Calculated properties

| Crystal | Symmetry | System | Functional | Remark | Computed E<sub>gap</sub> [eV] | expt. |
|---|---|---|---|---|---|---|
| magnesium germanium nitride | P3m1, #156 | -3% isotropic strain within the (0001) plane | PBEsol | - | 0.51 | MgGeN2 (Pna21): band gap 4.28 eV (film, optical transmittance) |
| InTi<sub>2</sub> | I4/mmm, #139 | - | LDA | - | 0.00 | - |
| common salt | - | - | GW (G0W0@PBE) | - | 8.04 | band gap 8.5 eV (NaCl type) |
| zincblende zinc monosulfide | F-43m, #216 | at 2.5 GPa | HSE06@PBE | - | 3.55 | ZnS (zincblende, F-43m) at ambient pressure: band gap 3.68 eV (300 K) |
| ordered Cs<sub>0.25</sub>Rb<sub>0.75</sub>F | Pm-3m, #221 | - | PBEsol | - | 5.16 | - |
| LiS<sub>2</sub>Sc | R-3m, #166 | at 8 GPa | GW (G0W0@PBEsol) | - | 2.38 | - |
| CaN<sub>2</sub>Sn | R-3m, #166 | - | PBE0@PBE | - | 1.85 | - |
| gallium monophosphide | - | biaxially strained by +1.6% in the (001) plane, cell otherwise fixed | GW (G0W0@LDA) | - | 2.13 | GaP (F-43m): band gap 2.24 eV (p-type) |
| boron nitride | P-6m2, #187 | -3% isotropic strain within the (0001) plane | GW (G0W0@PBE) | - | 6.20 | unstrained BN (P-6m2): optical gap 6.04 eV (deep-UV cryogenic micro-photoluminescence of the exciton) |
| cubic aluminum monophosphide | - | sheared by +1.2% between the [110] and [001] axes | HSE06 | - | 2.25 | unstrained AlP (F-43m): band gap 2.45 eV (300 K) |
| ordered In<sub>0.5</sub>Al<sub>0.5</sub>Sb | P-4m2, #115 | - | RPBE | - | 0.63 | - |
| antifluorite Na2Se | Fm-3m | +1% biaxial strain in the (001) plane | GW (G0W0@PBE) | - | 3.62 | - |
| B4AsN3 | P-43m | - | GW (G0W0@PBE) | - | 1.70 | - |
| As<sub>2</sub>BGa | R3m, #160 | +3% [0001] uniaxial strain | LDA | doubtful: so small a gap may close between the k-points | 0.07 | - |
| ScAgSe2 | P-3m1 | - | B3LYP | - | 1.69 | - |
| ordered In<sub>0.5</sub>Al<sub>0.5</sub>P | P-4m2, #115 | in the unit cell of GaAlP<sub>2</sub> | HSE06@PBE | - | 1.95 | In0.5Al0.5P (zincblende random alloy, F-43m): smallest direct gap 2.6 eV (film, low-temperature optical absorption) |
| rocksalt zinc monoxide | - | - | GW (G0W0@PBE) | - | 2.40 | ZnO (phase not stated): band gap 3.2 eV (near room temperature) |
| SnO2 | Cc | - | PBEsol | - | 2.17 | SnO2 (rutile, P42/mnm): band gap 3.7 eV (0 K) |
| AlBP<sub>2</sub> | R3m, #160 | +2% strain along [11-20], no Poisson relaxation | PBEsol | - | 0.34 | - |
| C<sub>2</sub>VWZr | R3m, #160 | - | PBE | - | 0.00 | - |
| aluminium nitride | - | -1% isotropic strain within the (0001) plane | HSE06@PBE | - | 5.75 | unstrained AlN (wurtzite, P63mc): band gap 6.2 eV (298 K) |
| NiRh3Al4 | Im-3m | - | LDA (VWN) | - | 0.00 | - |
| Co3OsAl4 | Im-3m | - | PBEsol | - | 0.00 | - |
| ordered Cd<sub>0.5</sub>Zn<sub>0.5</sub>Te | P-4m2, #115 | in the unit cell of HgZnTe<sub>2</sub> | PBEsol | - | 0.81 | - |
| C<sub>4</sub>Si<sub>3</sub>Ti | P-4m2, #115 | biaxially strained by +2% in the (001) plane, cell otherwise fixed | HSEsol | - | 1.88 | - |
| ordered Ge<sub>0.75</sub>Si<sub>0.25</sub> | P3m1, #156 | biaxially strained by -4.5% in the (0001) plane, cell otherwise fixed | PBE | - | 0.00 | - |
| delafossite CuRhO2 | R-3m | - | HSEsol | - | 2.26 | optical gap 1.9 eV (roughly, at an unstated temperature, by diffuse reflectance, on a powder) |
| 2H-carborundum | P6<sub>3</sub>mc, #186 | - | GW (G0W0@PBE) | - | 3.13 | band gap 3.2 eV (2H) |
| indium monophosphide | - | -2.4% [111] uniaxial strain | GW (G0W0@PBE) | - | 1.09 | unstrained InP (F-43m): band gap 1.34 eV (298 K) |
| CuAu-ordered Ga<sub>0.5</sub>Al<sub>0.5</sub>N | - | - | PBE0@PBE | - | 4.83 | - |
| beta-cristobalite silicon(IV) oxide | I-42d, #122 | -1% [001] uniaxial strain | r2SCAN | - | 6.39 | unstrained SiO2 (hexagonal, P3121): band gap 8.9 eV (direct) |
| zinc monoselenide | - | - | PBE+D3 | - | 1.30 | band gap 2.71 eV (direct) |